Calculated properties

Ge3Si (P-3m1), -1% biaxial strain in the (11-20) plane by GFN1-xTB (tight binding) => volume per atom 23.5 Å³ per atom
Sn2GeSiO8 (Pmmm), under uniaxial strain of -1.6% in the [100] direction by MACE-MPA-0 (machine-learned potential) => volume per atom 10.8 Å³ per atom
Mo2SiGe3 (Pm), +3% isotropic strain within the (001) plane by DFT (PBEsol) => density of electronic states g(E) within roughly 0.4 eV on either side of the Fermi level 0.141 states/eV per atom, energy difference ΔE with respect to the unstrained lattice 28.90 meV/atom, mean in-plane stress (negative in compression) 9.813 GPa
MgCo6Ge6 (P6/mmm), (0001) biaxial strain, ε_∥ = +3%, ε_⊥ = 0 by DFT (PBEsol) (remark: doubtful) => energy difference ΔE with respect to the unstrained lattice 26.34 meV/atom
layered Li2MnO3 (C2/m), under uniaxial strain of +1.5% in the [100] direction by LAK (remark: not the ground state) => largest atomic spin magnetic moment 2.888 Bohr magnetons [lab value: unstrained Li2MnO3 (monoclinic layered honeycomb, C2/m): ordered moment 2.29 μB (single crystal, for Mn, 10 K, single-crystal neutron diffraction)]
HfZrSiO6 (P3m1), on the lattice of HfZrTiO6 by DFT (PBEsol) => computed band gap E_g 2.42 eV
MnFe2Ni9 (P4/mmm) by DFT-LDA => formation energy from the elements -0.06 eV atom⁻¹
Sc2InN3 (Immm) by DFT-LDA => computed band gap E_g 1.06 eV
AgCuAs2S2 (Pmc21), -0.8% uniaxial strain along [100] by DFT (PBEsol) => volume per atom 20.7 Å³ per atom
VSn4S9Se (P3m1) by DFT (r2SCAN) (remark: doubtful: it includes the strain energy of another functional's geometry) => formation energy from the elements -0.55 eV atom⁻¹
YTaO4 (P-4m2), under 4.5 GPa pressure by DFT (PBEsol) => volumetric strain -2.236 %
HfIn3N4 (Pm-3m) by PET-OMAD-S (machine-learned potential) => modulus of rigidity (Hill average) 93.46 GPa, E_VRH 239.8 GPa, elastic constant C11 301.0 GPa, elastic constant C12 125.5 GPa, elastic constant C44 97.50 GPa